Simulation summary

[DFT-r2SCAN] double perovskite YNMO: largest atomic moment = 2.60 μB, magnetisation = 0.54 T; vs experiment: ordered moment 3.12 μB (for Mn, 10 K, neutron powder diffraction), saturation moment per atom 0.497 μB (polycrystal, 5 K, magnetization up to 5 T)
[DFT-r2SCAN] MnV6Si (Pm-3): shear modulus = 106 GPa, Young's modulus = 264 GPa
[DFT-HSE06] Cs2Cd3Te4 (Ibam): calculated least direct gap = 2.49 eV, calculated band gap with spin-orbit coupling = 2.24 eV; vs experiment: band gap 2.45 eV (single crystal, direct, undoped), band gap 2.45 eV (direct)
[DFT-r2SCAN] FeMn3 (P1), (011) surface plane: surface energy = 1.89 J/m²
[DFT-r2SCAN] Ru3Al2Ge (Cmmm): bulk modulus = 231 GPa
[DFT-HSE06] CeCuGeH (P-3m1): density = 7.08 g/cm³, energy above competing phases = 52 meV/atom
[DFT-r2SCAN] InCo2Zr2 (P4/mbm): energy of the cheapest swap of two unlike atoms = 1.79 eV
[r²SCAN+rVV10] stannite HgCu2GeTe4 (I-42m), (111) surface plane: surface energy = 0.51 J/m²
[DFT-r2SCAN] La5Si3 (P63/mcm), (10-12) surface plane: work function = 2.90 eV
[r²SCAN+rVV10] SnK4Se4 (Pnma): formation energy = -1.21 eV per atom
[r²SCAN+rVV10] GaMgAgSe3 (I-42d), neutral Ga vacancy defect (v(Ga)): change of the net moment by a vacancy = 1 μB
[DFT-HSE06] lead aluminate (Ama2): calculated least direct gap = 5.27 eV